Within r2SCAN+rVV10, Sn3O4 (P21/c) (+2.4% biaxial strain in the (100) plane) is found to have a calculated smallest direct gap of 2.566 eV. SrCaMgAsSb (Cmc2₁, orthorhombic) was studied in DFT-HSE06, where its calculated smallest direct gap equals 1.732 eV. Within DFT-r2SCAN, perovskite LaScO₃ (uniaxially strained by -1.2% along [010]) is found to have a lowest ω_opt(Γ) (< 0 if imaginary) of 91.64 1/cm, an ε_∞ (isotropic average) of 4.634 and a long-wavelength index of refraction (isotropic average) of 2.153. Measurements on LaScO3 (Pnma) find a refractive index of 2.11 (film, ellipsometry at 400 nm). LuInSi2O7 (C2) was studied in DFT-PBEsol, where its bulk modulus K equals 154 GPa. Within optB88-vdW, ThSi2-type YSi₂ (-1.5% (110) biaxial strain) is found to have a volume of 19.0 Å3/atom. When unstrained YSi2 (P6/mmm) is measured, the volume is 17.71 Å³/atom (diffraction). Within HISS, In₃Te₄ (R3̄m, rhombohedral) (+0.5% (0001) biaxial strain) is found to have a density of states within about 0.2 eV of the Fermi energy of 0.192 states/eV per atom. PtCu (Pm3̄m, cubic) was studied in AM05, where its density of states within about 0.2 eV of the Fermi energy equals 1.263 states/eV per atom and its ⟨v_F⟩ equals 2.976 10⁵ m/s. Within HSE06+D3, HfSe2 (R-3m) (+3% biaxial strain in the (0001) plane) is found to have a volume of 27.4 Å3/atom. Within DFT-HSE06, CaYIr₄ (F4̄3m, cubic) is found to have a ν_H of 0.313, a longitudinal sound speed in the polycrystalline material of 4.729 km/s, a speed of sound (shear waves, polycrystal) of 2.467 km/s and a θ_D^el of 315.5 K. CuPtAgAl (F4̄3m, cubic) was studied in BLYP (remark: without LO-TO splitting), where its top zone-centre optical mode equals 204 1/cm. Within DFT (LDA), La₄SiGeS₂ (I4̄m2, tetragonal) (remark: doubtful: the average over energy may be far from the value at the Fermi level itself, and can even change the other way) is found to have a density of states within about 0.2 eV of the Fermi energy of 0.360 states/eV per atom. GaAlNP (Pmc2₁, orthorhombic) was studied in SCAN+rVV10, where its hole effective mass m_h* harmonically averaged over directions equals 0.475 m0. Within SCAN, Zr₃Ga (Pm3̄n, cubic) (in the Ti₃Ga lattice) is found to have a density of states within about 0.2 eV of the Fermi energy of 0.926 states/eV per atom. BaPbHgO₂Br₂ (Cm, monoclinic) was studied in DFT-r2SCAN, where its volume equals 25.3 Å3/atom. Within SevenNet-0 (machine-learned potential), Mn3Si (P63/mmc) (remark: not the ground state) is found to have a volume of 11.2 Å3/atom. As measured, Mn3Si (Fm-3m) has a volume of 11.67 Å³/atom (diffraction). Within PBEsol+DMFT, NbPt₃ (I4/mmm, tetragonal) is found to have a largest lasting magnetic moment of any d shell in the paramagnetic regime of 0.106 μ_B, a largest unscreened (instantaneous) d-shell local moment of 1.706 μ_B and an effective mass enhancement of 1.064.